Simulation summary

ZnCN2 (I-42d) was studied in r2SCAN, static, by perturbation theory, where its powder-averaged static SHG coefficient equals 0.22 pm/V and its max. static d_eff (all polarizations parallel) equals 0.30 pm/V.

Within the learned potential PET-OMATPES, at its own relaxed structure and not DFT's, NaVSb2 (P-6m2) is found to have a V0 (MLIP-relaxed structure) of 24.02 Å3/atom, a MLFF-predicted E_form after MLFF relaxation of -0.293 eV atom⁻¹ and a machine-learned force field energy above the hull of competing phases at MLFF-optimised geometries of 41 meV atom⁻¹.

Cs2Cu3Se3 (Cm) was studied in r2SCAN+rVV10, where its energy width ΔE of the transparent range above the lowest plasmon resonance equals 0.00 eV, its spectral bandwidth of optical hyperbolicity equals 1.06 eV, its chroma in the L*a*b* color space equals 5, its L* equals 49, its a* value equals 2 and its b* (yellowness/blueness) equals -5.

Within r²SCAN, Cs2Nb3Sn5I (P-6m2) (remark: the magnetic order is undecided) is found to have a largest local moment of 0.10 Bohr magnetons, a spontaneous magnetization of 0.01 T, an abs((N_↑ − N_↓)/(N_↑ + N_↓)) at EF of 3 % and a FM stabilisation energy against the most favourable competing order of 3 meV per magnetic atom.

KBrF2 (R-3m) was studied in HSE, where its cell volume per atom equals 24.7 Å3/atom.

Within r2SCAN+rVV10, WOI3 (Immm) is found to have a formation energy with respect to competing phases of 9 meV atom⁻¹.

Within r2SCAN+rVV10, Ti5AlC3H (P3m1) is found to have a ΔEf of -0.86 eV atom⁻¹.

Within r2SCAN+rVV10, CaIn2Bi (P4/mmm) is found to have a cell volume per atom of 27.4 Å3/atom.

NbBr2F2 (I4/mmm) was studied in rev-vdW-DF2, where its computed bandgap energy equals 0.00 eV.

Within r²SCAN, Nb5Si3B (P63/mcm) is found to have a magnetization M of 0.00 μB per atom.

Within r²SCAN, NdRh3P (P4mm) (remark: 4f moments left out) is found to have a magnetization M of 0.00 μB per atom.

Ti2ReB2 (P4/mbm) was studied in r²SCAN, where its electron-phonon resistivity at 300 K equals 11.5 micro-ohm cm.

KGa5Sn8O16 (I-4) was studied in r²SCAN, where its computed bandgap energy equals 2.64 eV.

scheelite-type KReO4 was studied in HSE, where its computed smallest direct band-gap energy Eg,dir equals 5.65 eV.

LaAg5 (F-43m) was studied in PBEsol with the coupling to phonons, where its linear specific heat coefficient equals 6.47 mJ/(mol K²).

Within r2SCAN+rVV10, β-GaS (P63/mmc) is found to have a cell volume per atom of 21.5 Å3/atom. Measurements on it find a volume of 21.57 Å³/atom (diffraction).